Calculated properties

When HfNb3Se2 (C2/m) is calculated with r2SCAN+rVV10, the atomic volume is 20.0 A^3/atom.
When FeCoAlB (F-43m) is calculated with DFT (r2SCAN), the atomic volume is 9.3 A^3/atom.
When a neutral In monovacancy (V_In) in InTi4N5 (P-31m) (In-rich regime) is calculated with DFT (r2SCAN), the formation enthalpy is 0.52 eV.
We ran r2SCAN+rVV10 on TcCd7As16 (I222) and found that its maximum on-site magnetic moment is 2.00 Bohr magnetons, its saturation magnetization is 0.00 T and its ferromagnetic stabilization energy relative to the lowest competing magnetic order is -4 meV per magnetic atom.
We ran r2SCAN+rVV10 on Zn4InAsSe4 (P1) and found that its density is 5.39 g cm⁻³, its energy relative to competing phases is 38 meV atom⁻¹ and its cohesive energy is 3.01 eV per atom.
We ran DFT (r2SCAN) on HfVP (Pnma) and found that its magnetization M is 0.00 μB/atom.
When MnGe7V8O32 (Fmm2) is calculated with r2SCAN+U, the formation energy from the elements is -2.19 eV per atom.
We ran DFT (r2SCAN) on Sr2Al2O5 (Ima2) and found that its density is 4.59 g cm⁻³, its energy relative to competing phases is 52 meV atom⁻¹ and its cohesive energy is 5.99 eV per atom.
We ran DFT (r2SCAN) on the (010) surface of ThTaN3 (Pnma) and found that its surface energy σ is 1.46 J/m^2.
We ran r2SCAN+rVV10 on the (10-1) surface of Rh4GaGeAs2 (P1) and found that its surface energy σ is 1.20 J/m^2.
When KV3S6 (P-62m) is calculated with DFT (r2SCAN), the atomic volume is 21.9 A^3/atom.
When TiSi2O6 (C2) is calculated with hybrid DFT (HSE06), the calculated band gap is 6.16 eV.
When Ir4As3Se5 (R3) is calculated with r2SCAN+rVV10 (remark: the magnetic order is undecided), the maximum on-site magnetic moment is 0.12 Bohr magnetons, the saturation magnetization is 0.01 T, the magnitude of the spin polarisation of the Fermi-level density of states is 44 % and the ferromagnetic stabilization energy relative to the lowest competing magnetic order is 0.2 meV per magnetic atom.
When the (11-1) surface of HfMo2O6 (P21/c) is calculated with DFT (r2SCAN), the surface energy σ is 1.39 J/m^2.
When the (11-20) surface of Nb12InPbSi4C6 (P-6) is calculated with DFT (r2SCAN), the surface energy σ is 1.89 J/m^2.
When CaMgAuI5 (C2/m) (ion: Mn2+) is calculated with a hybrid's calculation of manganese's light (HSE06 ΔSCF on r2SCAN+U's structure, scaled to measurement), the emission energy Eem of Mn²⁺ is 1.87 eV.